Simulation summary

DFT (PBEsol) predicts that CrTa3 (P4/mmm, #123) has a density of states within about 0.2 eV of the Fermi level of 1.266 states/eV per atom, a mean Fermi velocity of 4.695 10⁵ m/s, a shear modulus (Hill average) of 60.13 GPa, a Young's modulus (Hill average) of 165.1 GPa, an elastic constant C11 of 287.2 GPa and an elastic constant C12 of 192.3 GPa.

M06-2X gives MgBa2S3 (P-3m1, #164) a computed smallest direct gap of 5.540 eV.

HSE06 hybrid DFT gives ordered Sc0.5Ga0.5YN2 (Cmmm, #65) a computed band gap of 1.70 eV.

PET-MAD-S 1.6 (machine-learned potential) gives Cs2FrI2Br (Cm, #8) a volume of 56.8 Å³/atom.

DFT (PBEsol) predicts that Ru2GeO (R3m) (remark: doubtful: the cell is unstable against strain in DFT) has an elastic constant C11 of 294.5 GPa, an elastic constant C12 of 143.0 GPa, an elastic constant C13 of 48.62 GPa, an elastic constant C33 of 79.11 GPa and an elastic constant C44 of -156.0 GPa.

DFT (PBEsol) gives Rb2MnF4 (I4/mmm) a magnetic moment of 0.00 μB/atom.

MGGAC gives RuIr5Mn2V4 (I4/mmm, #139) a magnetic moment of 1.18 μB/atom.

DFT (PBEsol) gives NiCoHfSi2 (I-4m2, #119) a density of states within about 0.2 eV of the Fermi level of 0.694 states/eV per atom, a spin polarisation near the Fermi level of 6.69 %, a shear modulus (Hill average) of 88.70 GPa, a Young's modulus (Hill average) of 229.8 GPa, an elastic constant C11 of 268.7 GPa and an elastic constant C12 of 107.5 GPa.

DFT (PBEsol) gives CuAgBa2 (R3m, #160) (-2% biaxial strain in the (11-20) plane) a volume of 35.6 Å³/atom.

r²SCAN+D3(BJ) predicts that ordered Hg0.25Zn0.75S0.75Se0.25 (R3m, #160) has a hole mass (harmonic mean over directions) of 0.399 m_e.

DFT (PBEsol) predicts that CdKClBr2 (P2_1/m, #11) has an electron effective mass of 0.36 m_e.

In the lab, TlPbI3 (Cmcm) shows a band gap of 2.25 eV (single crystal). WC predicts that thallium lead triiodide (TlPbI3) (R-3, #148) has a computed smallest direct gap of 2.278 eV.